First-principles data

DFT (LDA) gives NaScOsH6 in F-43m a harmonic average of the effective mass of holes over crystal directions of 4.661 m_0.
hybrid DFT (HSE06) predicts that Sc2SbTe in P4/mmm has a V/N of 25.1 Å^3/atom.
hybrid DFT (HSE06) predicts that Cd2Mg3S3Se2 in R3m has a formation enthalpy of -1.21 eV atom⁻¹.
SOGGA predicts that CaPd2Ag4 in I4/mmm has a bulk modulus K of 112 GPa.
DFT (r2SCAN) gives HfZr2SiC4 in P3m1 (-1.5% biaxial strain in the (11-20) plane) (remark: without LO-TO splitting) an ω_max(Γ) of 785 cm-1.
r²SCAN+SOC predicts that Hf2TiC3 in I4/mmm (on the lattice of Hf2ZrC3) has a theoretical VBM–CBM gap of 0.00 eV.
HISS gives RuGa2Al6 in P-62m a theoretical VBM–CBM gap of 0.00 eV.
r²SCAN+rVV10 gives TiNiB in Cmcm a V/N of 10.3 Å^3/atom.
WC gives hexagonal zinc telluride in P63mc a V/N of 27.7 Å^3/atom. Measurements on it find a volume of 27.59 Å³/atom (diffraction).
HSE06+D3 gives N (elemental nitrogen) in P63/mmc (+4.5% uniaxial strain along [11-20]) (remark: doubtful: two programs disagree under rev-vdW-DF2) a V/N of 22.0 Å^3/atom.
GFN1-xTB (tight binding) predicts that SnGe3 in R3m (-0.5% biaxial strain in the (0001) plane) has an E_strained − E_unstrained of 0.502 meV/atom and an average in-plane normal stress (+ tensile, − compressive) of -0.577 GPa.
DFT (PBEsol) predicts that Y2O2ClI in P4mm has a V/N of 20.4 Å^3/atom.
DFT (PBEsol) gives TaCuCo4 in F-43m a magnetic moment per atom of 0.45 μB per atom.
PET-MAD-S 1.6 (machine-learned potential) predicts that Ti2MoAu in P4/mmm has a V/N of 16.2 Å^3/atom.
HISS gives L12 VRh3 a theoretical VBM–CBM gap of 0.00 eV.
hybrid DFT (HSE06) predicts that Sr3Ga2O6 in I4/mmm has a theoretical minimum direct energy gap of 3.569 eV.
hybrid DFT (HSE06) predicts that Ba4Cu in Pm-3m has a theoretical VBM–CBM gap of 0.00 eV.
PBEsol0 predicts that InGaZnO4 (indium gallium zinc oxide) in R3m (+2% uniaxial strain along [0001]) has a theoretical minimum direct energy gap of 3.528 eV. In experiments on unstrained InGaZnO4 (R-3m), the band gap is 3.5 eV (single crystal).
optPBE-vdW predicts that Na2CdGeTe2Se2 in C2 has a V/N of 29.2 Å^3/atom.
DFT (PBEsol) gives La2ZrScGe2 in Immm (at 2 GPa) (remark: without LO-TO splitting) an ω_max(Γ) of 248 cm-1.
hybrid DFT (HSE06) gives Zr4NiCu3 in P4/mmm a density of states within about 0.2 eV of the Fermi energy of 0.843 states/eV per atom.
PET-OMat-S (machine-learned potential) predicts that Ti4NiCu in P4/mmm has a V/N of 15.0 Å^3/atom.
DFT (PBEsol) gives In2Al2PSb3 in Pmm2 (remark: without LO-TO splitting) an ω_max(Γ) of 342 cm-1.
DFT (PBEsol) gives Cs2TiCl6 in P-3m1 a V/N of 28.6 Å^3/atom. In experiments on Cs2TiCl6 (Fm-3m), the volume is 29.64 Å³/atom (diffraction).
DFT (r2SCAN) predicts that Sr2CaBN3 in P4/mmm has an effective mass of electrons of 0.32 m_0.
DFT (PBEsol) predicts that MoNi in P4/mmm has a bulk modulus K of 261 GPa.
DFT (PBEsol) predicts that MgYPdAg in F-43m has a density of states within about 0.2 eV of the Fermi energy of 0.628 states/eV per atom, an average electron speed at the Fermi level of 6.062 10⁵ m/s, a G_VRH of 20.70 GPa, a modulus of elasticity (Hill average) of 57.50 GPa, an elastic constant C11 of 113.5 GPa and an elastic constant C12 of 72.42 GPa.
DFT (PBEsol) gives LuCuIn3 in I4mm a lowest zone-center optical phonon frequency (negative if imaginary) of 40.00 cm-1.
hybrid DFT (HSE06) predicts that RhIn2 in Cmc21 (+3% uniaxial strain along [001], other dimensions held) has a lowest zone-center optical phonon frequency (negative if imaginary) of 38.08 cm-1.
hybrid DFT (HSE06) predicts that Sr2RuGa in R3m (at 3 GPa) has a theoretical VBM–CBM gap of 0.00 eV.
DFT (r2SCAN) predicts that LaYAgMg in P4mm has a V/N of 27.4 Å^3/atom.
WC gives Al3GaS6 in P1 a theoretical VBM–CBM gap of 2.21 eV.